Calculated properties

1. Ta2NbP3, (10-10)-oriented film, ~10 Å thick ({11-20} of the parent hexagonal lattice), outermost Ta replaced by Ti: HISS+SOC theoretical band gap 0.0 eV
2. Y2BiSbO8(010) slab (#65), film thickness 3.6 Å: mTASK theoretical band gap 1.6 eV
3. Nb3TiC2Ge2 (P3m1), (11-20) surface, 7.9 Å film: r²SCAN+SOC theoretical band gap 0.0 eV
4. melilite-type Ba2CuGe2O7(100) slab, film thickness 8.5 Å: r²SCAN+rVV10 theoretical band gap 0.8 eV
5. GeP (#160), 2D sheet, number of layers: 3: HSE12 theoretical band gap 1.2 eV [experiment: bulk GeP (C2/m): band gap 0.9 eV]
6. Co2Ni7 (#162): HSE12 theoretical band gap 0.0 eV
7. V3CoNi2Si3(11-20) slab (#156), film thickness 7.4 Å: DFT (r2SCAN) theoretical band gap 0.0 eV
8. Ca4GeS5 (I4): r²SCANh theoretical band gap 3.0 eV
9. MgScCu2Ga2 (P-3m1): vdW-DF3-opt1 theoretical band gap 0.0 eV
10. Cd2Hg2ZnSe4S (#8): TM theoretical band gap 0.2 eV
11. Fe7Ni2, (0001)-oriented film, approx. thickness: 7 Å, orientation: {111} (parent cubic basis), substitution: Mn for outermost Fe: HISS theoretical band gap 0.0 eV
12. SiTe (#5): rVV10 theoretical band gap 0.2 eV [experiment: SiTe (amorphous): optical gap 1.24 eV (mobility edge to mobility edge transition, pump-probe reflectivity)]